| Compound | Space group | Case | expt. | Method | Remark | Magnetic moment [μB/atom] |
|---|---|---|---|---|---|---|
| MnRuSnTi | F-43m, #216 | (110)-oriented surface, thickness t = 4.3 Å | - | DFT (r2SCAN) | doubtful | 0.71 |
| CrPt5 | - | slab model of the (010) surface, ~12 Å thick, outermost Pt replaced by Ni | - | DFT (LDA) | - | 0.26 |
| PuOsB4 | Cmmm | - | - | DFT (PBEsol) | not the ground state | 0.75 |
| IrNiO4 | P2/c, #13 | (001)-oriented surface, thickness t = 5.0 Å | - | DFT (r2SCAN) | - | 0.17 |
| inverse Heusler CoFe2Si | F-43m, #216 | - | saturation moment per atom 1.3 μB (polycrystal, 1.8 K, SQUID magnetometry) | hybrid DFT (HSE06) | - | 1.49 |
| NdPb2Pd | Cmcm, #63 | - | - | DFT (PBEsol) | - | 0.88 |
| Al3CoPd2 | P4/mmm, #123 | - | - | N12 | - | 0.06 |
| FeNi8Pt2 | - | slab model of the (100) surface, ~12 Å thick, indexed on the ordered crystal's axes, outermost Pt replaced by Mn | - | DFT (r2SCAN) | - | 1.19 |
| MnCoTe2 | P-4m2 | sheet, 3 layers | - | rVV10 | doubtful: the cells may be in different spin or electronic states, so their differences needn't come from the stated change | 0.72 |
| HfO9Ru2Sr3 | P-3m1, #164 | - | - | DFT (r2SCAN) | - | 0.27 |
| AlFe6Si5 | Immm, #71 | (001)-oriented surface, thickness t = 5.8 Å | - | DFT (LDA) | - | 0.26 |
| S6SnV2 | C2/m, #12 | - | - | rev-vdW-DF2 | - | 0.09 |